First-principles data

Sc4CoRu3C8 [I-42m], at 3 GPa by PET-OMAD-S (machine-learned potential) → volume 11 Å³/atom
Nb3Ru5Cu4 [Pmmm] by r²SCAN+rVV10 → volume 14 Å³/atom
Ca₂IrO₄ (calcium iridium oxide) [I4/mmm, tetragonal] by OFR2 → volume 13 Å³/atom; vs observed: Ca2IrO4 (P-62m): volume 11.70 Å³/atom (diffraction)
intermetallic TiAlMo₅ [Fmm2, orthorhombic], at 1.5 gigapascals by EAM (force field) → volume 16 Å³/atom
Ti3TaC3 [Cmcm] by PBEsol → volume 11 Å³/atom
C2 Cu1 N3 [Cmcm, orthorhombic] by MACE-MPA-0+D3(BJ) (machine-learned potential) (remark: doubtful: it relaxed to a cell whose proportions differ from the given one's by over 8%) → volume 13 Å³/atom
antiperovskite Sc₃InN, at 6 gigapascals by r²SCAN-L → volume 17 Å³/atom; vs observed: Sc3InN (Pm-3m) at ambient pressure: volume 17.60 Å³/atom (diffraction)
Ge1 O8 Si1 Ti2 [Pmma, orthorhombic] by r2SCAN → volume 10 Å³/atom
Cu₃NiTe₄ (copper nickel telluride) [P4̄3m, cubic] by PBEsol → volume 22 Å³/atom
CaCo5 [P6/mmm] by SevenNet-l3i5 (machine-learned potential) → volume 14 Å³/atom
BaSc₄O₇ (barium scandium oxide) [Pmmn, orthorhombic] by r2SCAN → volume 15 Å³/atom
intermetallic ZrAl₂ [P6₂22, hexagonal] by rev-vdW-DF2 → volume 19 Å³/atom
C₁₈H₁₀Cl₂O₂S₂ [P1̄, triclinic], at 4.5 gigapascals by r²SCAN+D4 (remark: doubtful: the cell isn't fully relaxed) → volume 9 Å³/atom; vs observed: C18H10Cl2O2S2 (P-1) at ambient pressure: volume 11.20 Å³/atom (130 K, diffraction)
La1 Mn1 O6 Sb1 [P312, trigonal], biaxial ε∥ = +1%, (0001) plane by r²SCAN+rVV10 → volume 13 Å³/atom
C₁₀H₆As₄Te₄ [Fmmm, orthorhombic] by SCAN+rVV10 → volume 19 Å³/atom
NaAuI6 [P-1] by HSE06 → volume 48 Å³/atom
intermetallic Ti₄Ag₃AuGa₈ [I4/mmm, tetragonal] by MACE-MPA-0 (machine-learned potential) → volume 16 Å³/atom
TiMnS₈ (titanium manganese sulfide) [P422, tetragonal] by LDA → volume 16 Å³/atom
Be₄FeSi (beryllium iron silicide) [F4̄3m, cubic] by LAK → volume 8 Å³/atom
Sr₂Se₃ (strontium selenide) [P1̄, triclinic] by PET-MAD-S 1.6 (machine-learned potential) → volume 30 Å³/atom
intermetallic Y₃Mg₄Al₂ [C2/m, monoclinic] by PBEsol → volume 24 Å³/atom
BaSr3SeTe3 [Amm2], +1% biaxial strain in the (010) plane by r2SCAN → volume 38 Å³/atom
C1 Te2 [P4₂/mnm, tetragonal], at 2 gigapascals by r²SCAN+D3(BJ)-ATM → volume 31 Å³/atom
I6 In1 K2 Sb1 [R3, rhombohedral] by r2SCAN → volume 46 Å³/atom